Simulation summary

LaLuAl2O6 (P4/mmm, tetragonal), pressurized to 2.5 GPa / PET-OMAD-S (machine-learned potential) / volume 10 Å³/atom
VNbO4 (I-4m2, tetragonal), AFM, alternating (110) planes / PBEsol / largest spin moment on one atom 1.112 μB / energy relative to the ferromagnetic start 123.0 meV per V atom
Cs2SiS4 (C2/m, monoclinic) / PBEsol (remark: doubtful) / hole mass (harmonic mean over directions) 1.377 m_e
YBiAl2O6 (I-42m, tetragonal) / PBEsol / formation energy -2.9 eV/atom
Ga4TeSeS2 (P3m1, trigonal), uniaxial [1-100] strain of -2% / PET-OMAD-S+D3(BJ) (machine-learned potential) / energy relative to the unstrained cell 2.374 meV/atom / uniaxial stress, positive in tension -1.725 GPa
IrCu (R-3m, rhombohedral) / r2SCAN+D3(BJ) / formation energy 0.1 eV/atom
Zr2CrB2 (P4/mbm, tetragonal), +3% biaxial strain parallel to (001) / PW91 (remark: not the ground state) / density of states within about 0.2 eV of the Fermi level 0.668 states/eV per atom / spin polarisation near the Fermi level -45.86 % / largest spin moment on one atom 1.639 μB
bcc Fe (Im-3m) / RPBE / volume 12 Å³/atom [measured: volume = 11.76 Å³/atom (298 K, diffraction)]
NaLiVO2 (Pm) / PET-OMat-S (machine-learned potential) / volume 13 Å³/atom
BiScO3 (Pm-3m, cubic) / r2SCAN / computed band gap 1.1 eV
GeSnS3Se (P3m1, trigonal), -3% biaxial strain parallel to (0001) / r2SCAN+rVV10 / energy relative to the unstrained cell 22.64 meV/atom / mean in-plane stress, positive in tension -5.665 GPa
In2GaN3 (P3m1, trigonal) / PET-OMAD-S (machine-learned potential) / volume 14 Å³/atom